Simulation summary

## Mn2CaO5 (Pmmn), uniaxially strained by +1% along [001]
PBEsol+DMFT results
largest lasting moment of a d shell in the paramagnet: 2.882 μB
largest instantaneous moment of a d shell: 3.095 μB

## AlIn2N2P (P3m1)
r2SCAN results
formation energy: -0.36 eV per atom

## C26H26S2 (P-1), at 4 GPa
SevenNet-0+D3(BJ) (machine-learned potential) results
volume: 7.4 Å³ per atom
measured: C26H26S2 (P-1) at ambient pressure: volume 9.44 Å³/atom (120 K, diffraction)

## RhCu3 (P6_3/mmc)
PET-OMAD-S (machine-learned potential) results
formation energy: 0.06 eV per atom

## AlCr5 (C2/m)
PBEsol results
lowest optical phonon at the zone centre (negative if imaginary): 194.7 cm⁻¹

## FeLuSi (P4/nmm)
r2SCAN results
elastic Debye temperature: 373.1 K

## ordered Hf0.25Zr0.5Ti0.25N (Fmmm)
HSE06 results
remark: doubtful: it includes the strain energy of another functional's geometry
formation energy: -1.79 eV per atom

## SnCu2P2 (P-3m1)
PET-MAD-S 1.6 (machine-learned potential) results
bulk modulus: 90 GPa

## AlZnCo2Ir2Ti2 (P-4m2)
SevenNet-0 (machine-learned potential) results
bulk modulus: 197 GPa

## Np2Se5 (P4_2/nmc)
r2SCAN results
remark: doubtful: the k-mesh, or the interpolation on it, may be too coarse
net magnetic moment: 0.89 μB per atom

## RuHf2Ge2 (P4/mbm)
BEEF-vdW results
density of states within about 0.2 eV of the Fermi level: 0.333 states/eV per atom

## Pb5SO8 (P21/c), -1% biaxial strain in the (001) plane
PBEsol results
energy relative to the unstrained cell: 0.658 meV/atom
mean in-plane stress, positive in tension: -0.614 GPa

## ordered Mg0.25Cd0.25Zn0.5S (I-42m), biaxially strained by +2.25% in the (001) plane
HSE06 results
lattice constant a: 5.701 Å
lattice constant c: 10.96 Å
density: 3.691 g/cm³
mean distance to the nearest neighbour: 2.411 Å
shortest distance from S to its first shell of neighbours: 2.384 Å
longest distance from S to its first shell of neighbours: 2.542 Å

## Mo6Ta (Fmmm)
mBEEF results
theoretical band gap: 0.00 eV

## AlHf5 (P-62m)
revTPSS results
density of states within about 0.2 eV of the Fermi level: 0.659 states/eV per atom

## C14H16N2O6 (P-1), at 4 GPa
r2SCAN+D3(BJ) results
lattice constant a: 3.795 Å
lattice constant b: 8.330 Å
lattice constant c: 8.923 Å
density: 1.851 g/cm³
mean distance to the nearest neighbour: 1.170 Å